{"formula": "alpha-Ti", "sg": "P63/mmc", "case": "(0001) plane strained biaxially by -0.8%", "xc": "WC", "density of states within about 0.2 eV of the Fermi energy [states/eV per atom]": 1.055, "Fermi-surface average of vF [10⁵ m/s]": 2.781, "elastic strain energy [meV/atom]": 1.242, "mean biaxial stress (tension positive) [GPa]": -1.597}
{"formula": "Ta2Si", "sg": "I4/mcm", "xc": "r2SCAN meta-GGA", "volume [Å3/atom]": 16.0}
{"formula": "SrZn5", "sg": "P6/mmm", "xc": "PET-OMAD-S (machine-learned potential)", "Hill-averaged shear modulus GH [GPa]": 34.10, "isotropic Young's modulus in the Voigt–Reuss–Hill (VRH) scheme [GPa]": 86.67, "C11 [GPa]": 94.71, "C12 [GPa]": 41.46, "C13 [GPa]": 43.43, "C33 [GPa]": 126.7}
{"formula": "AuCu2In", "sg": "P3m1", "xc": "r2SCAN meta-GGA", "remark": "doubtful", "Fermi-surface average of vF [10⁵ m/s]": 9.068}
{"formula": "GeC7", "sg": "P-43m", "xc": "r2SCAN meta-GGA", "calculated Eg [eV]": 2.61}
{"formula": "c-BN", "case": "uniaxial strain ∥ [001]: +2.4%", "xc": "DFT (PBEsol)", "calculated lowest direct band-gap energy E_dir [eV]": 8.575, "experimental value": "BN (hexagonal (layered), P63/mmc): smallest direct gap 6.42 eV (film, 300 K, photocurrent excitation spectroscopy)"}
{"formula": "TaGa3", "sg": "I4/mmm", "xc": "DFT (PBEsol)", "bulk modulus B [GPa]": 142}
{"formula": "zinc-blende GaSb", "sg": "F-43m", "xc": "PET-OMAD-S (machine-learned potential)", "Hill-averaged shear modulus GH [GPa]": 26.07, "isotropic Young's modulus in the Voigt–Reuss–Hill (VRH) scheme [GPa]": 66.22, "C11 [GPa]": 70.71, "C12 [GPa]": 36.60, "C44 [GPa]": 34.65, "Poisson's ratio (Voigt–Reuss–Hill average)": 0.270, "experimental value": "shear modulus 34.2 GPa (isotropic average of measured elastic constants), Young's modulus 76 GPa (cubic, 298 K), C11 88.39 GPa (single crystal, 298 K), C12 40.2 GPa, C44 43.2 GPa (zinc blende, 300 K), Poisson's ratio 0.31 (zincblende)"}